Task: estimate the HSE06 hybrid DFT result for SrBeAsH (space group P3m1).
Answer: lattice constant a 3.989 Å, lattice constant c 4.711 Å, density 4.413 g/cm³, mean distance to the nearest neighbour 1.912 Å and shortest distance between two atoms 1.462 Å

Q: What does r2SCAN meta-GGA give for a (10-10) slab of Zn2Ni3Zr (space group P-3m1, No. 164) (7.2 Å film)?
A: The density of states within about 0.2 eV of the Fermi level is 0.564 states/eV per atom.

Task: estimate the GGA-PBEsol result for ordered Hf2.5Ti0.5Si2 (space group P4/m, No. 83).
Answer: density of states within about 0.4 eV of the Fermi level 0.719 states/eV per atom and energy of mixing from Hf3Si2 and Ti3Si2 in the P4/mbm structure 4.026 meV/atom

Q: What does r2SCAN meta-GGA give for the Sn_Al defect (next to 8 Al and 4 Rh) in Al5Rh2 (space group P6_3/mmc, No. 194) (1 in 20)?
A: The lattice constant a is 7.944 Å, the lattice constant c is 7.876 Å, the mean distance from the doped site to its 12 nearest neighbours is 2.893 Å and the change in volume per atom is 1.733 %.

Q: What does HSEsol give for a (110) slab of CoCaNaH6 (space group F-43m, No. 216) (4.9 Å film)?
A: The theoretical band gap is 4.69 eV.

Task: estimate the DFT-LDA result for the Pt_Pd defect (site 1 of 3) in Sn2CuNiPd4 (space group Pmmm, No. 47) (12.5% Pt).
Answer: density of states within about 0.4 eV of the Fermi level 0.399 states/eV per atom

Task: estimate the HSE06 hybrid DFT result for GaSiO3 (space group P-31m).
Answer: volume 11.5 Å³ per atom

Task: estimate the HLE16 result for the Te_Cu defect (site 2 of 2) in kesterite ZnCu2GeS4 (1 in 8).
Answer: net spin moment of the cell 1 μB and largest spin moment on one atom 0.328 μB

Q: What does HSEsol give for a (010) slab of SnPb4Se2Te3 (space group Cm, No. 8) (6.7 Å film)?
A: The ionization energy is 4.83 eV.

Task: estimate the BEEF-vdW result for a (10-10) slab of ZnV2N (space group P6_3/mmc, No. 194) (9.9 Å film).
Answer: density of states within about 0.2 eV of the Fermi level 0.638 states/eV per atom

Task: estimate the GGA-PBEsol result for a neutral Hf vacancy (site 1 of 3) in Hf5Te8 (space group C2/m) (26-atom cell, Hf-rich).
Answer: formation energy 0.63 eV

Q: What does WC give for Te substituting for Zn in chalcopyrite ZnSnAs2 (space group I-42d) (1 in 8) (remark: doubtful)?
A: The net spin moment of the cell is 0.211 μB and the largest spin moment on one atom is 0.077 μB.

Q: What does DFT-LDA give for the (001) surface of AmP (space group Fm-3m) (16.8 Å film)?
A: The theoretical band gap is 0.00 eV.

Q: What does r2SCAN meta-GGA give for SrRbSb (space group P4/nmm, No. 129)?
A: The hole mass (harmonic mean over directions) is 1.022 m_e.

Task: estimate the r2SCAN+rVV10 result for the (101) surface of Nb4CoAs (space group P4/mcc) (7.8 Å film).
Answer: density of states within about 0.2 eV of the Fermi level 0.844 states/eV per atom

Task: estimate the GGA-PBEsol result for a (110) film of MnCo2Al (about 10 Å thick, with Si for the outermost Al).
Answer: work function 4.81 eV

Q: What does HSE06 hybrid DFT give for the Ni_Pt defect in AlGaPt2Sr (space group I-4m2, No. 119) (1 in 10)?
A: The density of states within about 0.4 eV of the Fermi level is 0.389 states/eV per atom.

Task: estimate the HSE06 hybrid DFT result for the O_i[0] defect in SnHfZn4O8 (space group P2/m, No. 10) (28-atom cell, from the pure elements) (remark: doubtful: it includes the strain energy of another functional's geometry).
Answer: formation energy 1.60 eV

Q: What does HSE06 hybrid DFT give for a (110)-oriented film of TlHg (about 11 Å thick, with Mg for the outermost Hg) (remark: doubtful)?
A: The density of states within about 0.2 eV of the Fermi level is 0.411 states/eV per atom.

Q: What does r2SCAN+D3(BJ)-ATM give for the (100) surface of Au4Ag5In (space group C2/m) (21.7 Å film)?
A: The surface energy is 1.29 J/m².

Q: What does HSE12s give for P substituting for N (site 2 of 3) in Ti8N4O (space group P-4m2) (1 in 8)?
A: The density of states within about 0.4 eV of the Fermi level is 0.447 states/eV per atom.

Q: What does r2SCAN meta-GGA give for a neutral Be-on-Mg antisite in MgBeZn2O4 (space group I-42m) (40-atom cell)?
A: The mean outward shift of the defect site's first shell of neighbours is -0.239 Å and the largest shift of a host atom is 0.239 Å.

Q: What does HISS give for the (11-20) surface of MgPbSnS3 (space group P3m1) (7.9 Å film)?
A: The theoretical smallest direct gap is 2.373 eV.

Measurements on SnSe2 (P-3m1) find a band gap of 1.23 eV (piezoreflectance and absorption).
Q: What does GAM give for 1T-SnSe2 (space group P-3m1, No. 164)?
A: The theoretical widest gap near the Fermi level is 0.765 eV and the theoretical gap between filled and empty levels is 0.765 eV.